Calculated properties

When Si$_{2}$CGe in P6$_{3}$mc, #186 (-1.5% (0001) biaxial strain) is calculated with DFT (PBEsol), the V/N is 15 Å³ per atom. We ran DFT-LDA on MgZnO2 in P-6m2 and found that its V/N is 11 Å³ per atom. When Hf2Ta2CN2 in Imm2 is calculated with HISS, the V/N is 13 Å³ per atom. We ran PET-OMAD-S (machine-learned potential) on AlBN$_{2}$ in P-4m2, #115 (pressure: 2 GPa) and found that its V/N is 8 Å³ per atom. We ran PET-OMat-S (machine-learned potential) on NbRu2RhAl2 in P4mm and found that its V/N is 15 Å³ per atom. We ran DFT (PBEsol) on CdZn$_{2}$Te$_{3}$ in Cc, #9 and found that its V/N is 30 Å³ per atom. When Cu$_{3}$AgCl$_{4}$ in I-42m, #121 is calculated with OFR2, the V/N is 20 Å³ per atom. When ordered Cd$_{0.75}$Zn$_{0.25}$Se$_{0.75}$Te$_{0.25}$ in Pm, #6 (-2.4% (010) biaxial strain) is calculated with hybrid DFT (HSE06), the V/N is 28 Å³ per atom. We ran DFT (r2SCAN) on CuInGeS$_{4}$ in I-4, #82 and found that its V/N is 22 Å³ per atom. When ordered Hf$_{0.5}$Zr$_{0.5}$S$_{2}$ in C2/m, #12 (uniaxial strain ∥ [010]: -1.5%) is calculated with DFT-LDA, the V/N is 21 Å³ per atom. We ran DFT-LDA on Cu2C in Fm-3m and found that its V/N is 10 Å³ per atom. We ran DFT (PBEsol) on hcp Cd in P63/mmc (-2.25% uniaxial strain along [11-20]) and found that its V/N is 21 Å³ per atom. When unstrained Cd (P63/mmc) is measured, the volume is 21.59 Å³/atom (diffraction).